crystal	space group	case	functional	remark	result	experiment
SnSSe	-	ultrathin sheet, +1.5% in-plane uniaxial strain perpendicular to the shortest lattice vector	r²SCAN	doubtful	electron affinity χ 5.50 eV	-
SnCdHf<sub>4</sub>C<sub>2</sub>	P-6m2	-	SevenNet-l3i5 (machine-learned potential)	-	second-order elastic constant C<sub>44</sub> 44.95 GPa	-
HfSSe	P3m1	-	PBE+D3(BJ)	-	average volume per atom 23.0 Å3/atom	-
ZnSn<sub>5</sub>SSe<sub>5</sub>	Pm	-	PBE0@PBE	-	calculated band gap 1.98 eV	-
Pb<sub>2</sub>SSe	P3m1	-	r²SCAN	-	softest optical mode frequency at q = 0 (negative if unstable) 29.49 cm-1	-
Na<sub>3</sub>SeS<sub>2</sub>	P4/mmm	-	MACE-MPA-0 (machine-learned potential)	-	average volume per atom 20.2 Å3/atom	-
scheelite-type WSrO<sub>4</sub>	-	2 GPa	GGA-PBEsol	-	average volume per atom 14.1 Å3/atom	-
Bi<sub>3</sub>SbS<sub>3</sub>Te<sub>3</sub>	R3m	-	r²SCAN	doubtful: the k-points may have missed a band edge, or a crossing of bands	m<sub>h</sub>* (harmonic average over directions) 0.458 m_e	-
PdPtSe<sub>2</sub>S<sub>2</sub>	-	ultrathin sheet, biaxial in-plane strain ε = +1.6%	AM05	-	electron affinity χ 4.50 eV	-
TaSiC<sub>2</sub>	R3m	-	PET-MAD-S 1.6 (machine-learned potential)	-	bulk modulus K 207 GPa	-
NiPt<sub>2</sub>ZrSi<sub>4</sub>	Pm	-	LDA	doubtful: it includes the strain energy of another functional's geometry	formation energy -0.54 eV/atom	-
AlGa<sub>3</sub>PAs<sub>3</sub>	R3m	ε<sub>biax</sub> = +1% in the (0001) plane	PBE+D4	-	calculated lowest direct bandgap 0.831 eV	-
CaSi<sub>2</sub>	P6/mmm	in the unit cell of BaSi<sub>2</sub>	GGA-PBEsol	-	D(E) averaged from about 0.2 eV below to about 0.2 eV above E<sub>F</sub> 0.541 states/eV per atom; second-order elastic constant C<sub>11</sub> 38.79 GPa; second-order elastic constant C<sub>12</sub> 68.67 GPa; second-order elastic constant C<sub>13</sub> 7.68 GPa; second-order elastic constant C<sub>33</sub> 25.72 GPa; second-order elastic constant C<sub>44</sub> 10.05 GPa	-
AlGaCu<sub>2</sub>O<sub>4</sub>	P-3m1	-	HSE	-	calculated band gap 2.67 eV	CuAl0.5Ga0.5O2 (alloy, R-3m): band gap = 2.84 eV (optical absorption)
Sr4MnO6	R-3c	-	PBE+U	-	highest spin magnetic moment among all atomic sites 3.170 μ_B	-
Mg<sub>6</sub>S<sub>5</sub>Se	P3m1	-	WC	-	calculated band gap 2.63 eV	-
AlGa<sub>5</sub>P<sub>6</sub>	Cm	-1% uniaxial deformation along [010]	GGA-PBE	-	longest P–X distance (X = first-shell neighbor) 2.386 Å; average transverse strain 0.217 %	-
TiZrSr<sub>2</sub>O<sub>6</sub>	Pmm2	-	GGA-PBE	-	formation energy -3.19 eV/atom	-
YNbO4	P21/c	-	LDA	-	m<sub>h</sub>* (harmonic average over directions) 4.180 m_e	-
Cr<sub>3</sub>Li<sub>3</sub>SiO<sub>8</sub>	P2	-	r²SCAN	-	magnetic moment 0.20 Bohr magnetons per atom	-
TiHf<sub>4</sub>C<sub>2</sub>N<sub>3</sub>	R3m	+0.75% uniaxial deformation along [0001]	PET-MAD-S 1.6 (machine-learned potential)	-	average volume per atom 11.6 Å3/atom	-
Cu2ClBr	Amm2	-	PET-OMat-S (machine-learned potential)	-	average volume per atom 18.3 Å3/atom	-
NaCl-type SnS	-	-	GGA-PBEsol	-	average volume per atom 23.6 Å3/atom	volume = 24.39 Å³/atom (diffraction)
Co<sub>2</sub>SiGe	P4/mmm	-2% uniaxial deformation along [110]	r²SCAN	-	calculated band gap 0.00 eV	-